Calculated properties

Compound & Symmetry & System & Method & Remark & Result & experiment \\
\hline
orthorhombic WAs (tungsten arsenide) & #62 & at the lattice parameters of WP & DFT (PBEsol) & - & D(E) averaged from about 0.2 eV below to about 0.2 eV above E$_F$ 0.368 states/eV per atom; VRH shear modulus G 137.0 GPa; E$_{VRH}$ 362.7 GPa; Poisson's ratio ν$_H$ in the Hill approximation 0.324; longitudinal sound speed in the polycrystalline material 5.912 km/s; polycrystalline shear wave velocity 3.017 km/s & - \\
trigonal Ta-W-Mo compound Ta$_2$W$_3$Mo$_4$ & #164 & - & PBEsol+DMFT & - & maximum long-time d-shell magnetic moment in the paramagnetic phase 0.082 μ_B; largest instantaneous d-shell moment m$_{inst}$ 1.715 μ_B; quasiparticle mass enhancement 1.039 & - \\
cubic Mn-Al compound MnAl & #221 & - & hybrid DFT (HSE06) & - & volume per atom 15.0 A^3/atom & - \\
monoclinic Al$_2$As$_7$Ga$_5$InSb & #6 & - & MACE-MPA-0 (machine-learned potential) & - & E$_f$ -0.31 eV/atom & - \\
Sr2ZrSnO6 & C2/m & on the lattice of Sr2ZrTiO6 & DFT (r2SCAN) & - & mean nearest-neighbour distance 2.114 Å; average distance from the Sn site to its 6 nearest neighbors 2.026 Å & - \\
tetragonal Sr$_2$Ag$_4$Si$_3$ (strontium silver silicide) & #119 & - & PET-OMat-S (machine-learned potential) & - & minimum optical phonon frequency ω$_{min}$ at the Γ point (imaginary modes negative) 55.67 cm⁻¹ & - \\
trigonal Mg$_2$Al$_2$Se$_5$ (magnesium aluminum selenide) & #164 & +3% [1$\bar{1}$00]/[0001] shear strain & HSE06+D3 & - & effective mass of electrons 0.20 m₀ & - \\
rhombohedral Au$_2$CuSb$_4$ (gold copper antimonide) & #166 & - & AM05 & - & E$_f$ 0.00 eV/atom & - \\
trigonal F$_2$Fr$_3$H & #164 & - & hybrid DFT (HSE06) & - & calculated minimum direct energy gap 3.983 eV; VRH shear modulus G 8.40 GPa; E$_{VRH}$ 21.45 GPa; elastic constant C$_{11}$ 26.59 GPa; elastic constant C$_{12}$ 10.17 GPa; elastic constant C$_{13}$ 11.48 GPa & - \\
monoclinic C$_6$H$_6$N$_2$O$_4$S & #9 & 1.5 GPa & rVV10 & doubtful & harmonic mean of the directional hole effective masses 2.575 m₀ & - \\
Cs3Na6SbAs2O12 & I222 & +1.5% shear strain between [010] and [001] & DFT (r2SCAN) & - & strain energy E$_s$ 0.184 meV/atom; shear component of the stress tensor 0.229 GPa & - \\
cubic Mn-Co-In compound Mn$_2$CoIn & #216 & under biaxial strain of +3.6% in the (001) plane & rSCAN & doubtful & magnetic moment 0.44 μ_B/atom & unstrained Mn2CoIn (F-43m): saturation moment per atom 0.475 μB (polycrystal, 5 K, SQUID) \\